Formula & Space group & System & Theory & Remark & Result & lab value \\
\hline
hexagonal Mo$_{3}$W$_{4}$N$_{7}$ & P$\bar{6}$m2 & biaxial ε$_{∥}$ = -2.4%, (11$\bar{2}$0) plane & DFT (PBE) & - & average DOS within approximately ±0.4 eV of the Fermi level 0.533 states/eV per atom & - \\
trigonal PbSi$_{5}$Ge$_{6}$ & P3m1 & - & DFT (PBE) & - & average DOS within approximately ±0.4 eV of the Fermi level 0.123 states/eV per atom & - \\
tetragonal Cr$_{3}$W$_{2}$Ta$_{3}$N$_{4}$ & P4mm & pressure: 4 GPa & DFT (PBE) & - & average DOS within approximately ±0.4 eV of the Fermi level 0.376 states/eV per atom & - \\
orthorhombic Ca$_{2}$RuO$_{4}$ (dicalcium ruthenate) & Cmce & biaxial ε$_{∥}$ = -1%, (001) plane & r2SCAN meta-GGA & - & average DOS within approximately ±0.4 eV of the Fermi level 0.228 states/eV per atom; spin polarisation near the Fermi level -81.75 %; maximum spin magnetic moment on a single atom 1.452 Bohr magnetons; strain-induced change in total energy 1.906 meV atom⁻¹; average in-plane stress (tensile positive) -2.354 GPa & Ca2RuO4 (Pbca): ordered moment = 1.3 μB (for Ru, by neutron diffraction, on a powder) \\
monoclinic ZrHf$_{5}$N$_{6}$ & C2/m & - & DFT (PBEsol) & - & average DOS within approximately ±0.4 eV of the Fermi level 0.297 states/eV per atom & - \\
tetragonal Mo$_{5}$Ge$_{3}$ & I4/mcm & - & DFT (PBE) & - & average DOS within approximately ±0.4 eV of the Fermi level 0.642 states/eV per atom & - \\
NbNi9Ga2 & P4/mmm & +2% biaxial strain in the (001) plane, other dimensions held & DFT (PBEsol) & doubtful: the average over energy may be far from the value at the Fermi level itself, and can even change the other way & average DOS within approximately ±0.4 eV of the Fermi level 0.570 states/eV per atom & - \\
rhombohedral Zn$_{2}$Co$_{3}$ & R$\bar{3}$m & ↑↓↑↓ spin stacking of (11$\bar{2}$0) planes & DFT (PBE) & - & average DOS within approximately ±0.4 eV of the Fermi level 1.458 states/eV per atom; maximum spin magnetic moment on a single atom 0.968 Bohr magnetons; E − E(FM start) 130.3 meV per Co atom & - \\
cementite-type Pd$_{3}$P & - & - & revTPSS & - & average DOS within approximately ±0.4 eV of the Fermi level 0.384 states/eV per atom & - \\
Co4NiGe10 & I4/mmm & - & DFT (PBE) & - & average DOS within approximately ±0.4 eV of the Fermi level 0.460 states/eV per atom & - \\
tetragonal Ti$_{3}$NiLa$_{2}$O$_{10}$ & I$\bar{4}$m2 & - & DFT (PBE) & doubtful & average DOS within approximately ±0.4 eV of the Fermi level 0.143 states/eV per atom & - \\
W5Si3 & I4/mcm & - & DFT-LDA & - & average DOS within approximately ±0.4 eV of the Fermi level 0.543 states/eV per atom & - \\
cubic Sn (tin) & Pm$\bar{3}$m & - & DFT (PBEsol) & - & average DOS within approximately ±0.4 eV of the Fermi level 0.582 states/eV per atom & - \\
Li2MnTa3O8 & R3m & - & PW91 & - & average DOS within approximately ±0.4 eV of the Fermi level 0.289 states/eV per atom; spin polarisation near the Fermi level 6.12 %; maximum spin magnetic moment on a single atom 3.992 Bohr magnetons & - \\
trigonal PdCo$_{5}$ & P$\bar{3}$m1 & under uniaxial strain of -2.4% in the [1$\bar{1}$00] direction & DFT (PBEsol) & - & average DOS within approximately ±0.4 eV of the Fermi level 0.964 states/eV per atom; spin polarisation near the Fermi level -50.55 %; maximum spin magnetic moment on a single atom 1.796 Bohr magnetons; strain-induced change in total energy 6.170 meV atom⁻¹; applied uniaxial stress (σ > 0 for tension) -7.433 GPa & - \\
trigonal RhRu$_{5}$ & P$\bar{3}$m1 & biaxial ε$_{∥}$ = -1.2%, (0001) plane & DFT (PBEsol) & - & average DOS within approximately ±0.4 eV of the Fermi level 0.917 states/eV per atom & - \\
hexagonal WV$_{2}$P$_{3}$ & P$\bar{6}$2c & - & rev-vdW-DF2 & - & average DOS within approximately ±0.4 eV of the Fermi level 0.460 states/eV per atom & - \\
hexagonal NbWS$_{3}$Te & P$\bar{6}$m2 & - & DFT (PBEsol) & doubtful & average DOS within approximately ±0.4 eV of the Fermi level 0.392 states/eV per atom & - \\
monoclinic Mo$_{2}$SiGe$_{3}$ & Pm & pressure: 10 GPa & DFT (PBEsol) & - & average DOS within approximately ±0.4 eV of the Fermi level 0.124 states/eV per atom & - \\
hexagonal MgLiC$_{12}$ & P6/mmm & - & DFT (PBEsol) & - & average DOS within approximately ±0.4 eV of the Fermi level 0.163 states/eV per atom & - \\
MgZn2-type Zn$_{2}$Ti & - & - & DFT (PBE) & - & average DOS within approximately ±0.4 eV of the Fermi level 0.675 states/eV per atom; spin polarisation near the Fermi level -12.45 %; maximum spin magnetic moment on a single atom 0.749 Bohr magnetons & - \\
tetragonal TaVO$_{4}$ & I$\bar{4}$m2 & ↑↓↑↓ spin stacking of (110) planes & r2SCAN meta-GGA & doubtful & average DOS within approximately ±0.4 eV of the Fermi level 0.212 states/eV per atom & - \\
orthorhombic Al$_{6}$CoRh$_{3}$Ru$_{2}$ & Pmmm & - & DFT (PBE) & - & average DOS within approximately ±0.4 eV of the Fermi level 0.332 states/eV per atom & - \\
Cu9InSnSb & P4mm & - & PBE+D3(BJ) & - & average DOS within approximately ±0.4 eV of the Fermi level 0.300 states/eV per atom & - \\